Calculated properties

stannite Cu2ZnSnSe4, substitutional yttrium impurity at the tin site, 1-in-4 replacement / DFT (r2SCAN) / a-axis length 5.713 Å / length of lattice vector c 11.44 Å / average nearest-neighbor distance at the 4-coordinate dopant site 2.706 Å / volume change per atom 1.006 %
Ag1 B1 S2, thin (001)-oriented layer, about 9 Å thick, orientation given in the ordered crystal's axes, with selenium in place of the outermost sulfur / DFT (PBEsol) / computed minimum direct energy gap 1.715 eV
Al2 As4 B1 In1 in R3m, (11-20) facet, 5.9 Å thick / HSE12 / computed energy gap 0.7 eV
Ti2NbMoSe8 in Cm / rMS-RPBEl / D(E) averaged from about 0.4 eV below to about 0.4 eV above EF 0.491 states/eV per atom / spin polarisation in the vicinity of the Fermi level 16.64 % / largest local spin magnetic moment μ_spin 0.449 Bohr magnetons
LaScTl2Se4 in P2/m, Sn substituting for Sc, 1 in 4 / PET-OMAD-S (machine-learned potential) / energy of substitution 3.1 eV
Hg6 S1 Se5 in Cm, neutral mercury vacancy (site 2 of 6), 24-site supercell, all Δμ = 0 relative to the elemental phases / mBEEF (remark: doubtful: it includes the strain energy of another functional's geometry) / formation energy 1.8 eV
RbBS2, (11-20) film, about 8 Å thick / vdW-DF-C09 / E_vac − E_VBM 3.9 eV
NaBH4 in P42/nmc / vdW-DF-C09 / computed energy gap 6.4 eV
rocksalt HgTe in Fm-3m / PET-MAD-S 1.6 (machine-learned potential) / mean atomic volume 28 Å³ per atom [experimental value: HgTe (F-43m): volume = 34.01 Å³/atom (diffraction)]
La3Ir7Pd2 in C2/m / r2SCAN+D3(BJ)+SOC / D(E) averaged from about 0.4 eV below to about 0.4 eV above EF 0.775 states/eV per atom
BaPt4In in F-43m, neutral Pt vacancy, 24-atom cell / HSEsol / D(E) averaged from about 0.4 eV below to about 0.4 eV above EF 0.327 states/eV per atom
CoPt4 in C2/m, Al substituting for Pt, 1 in 24 / DFT (PBEsol) / energy of substitution -2.3 eV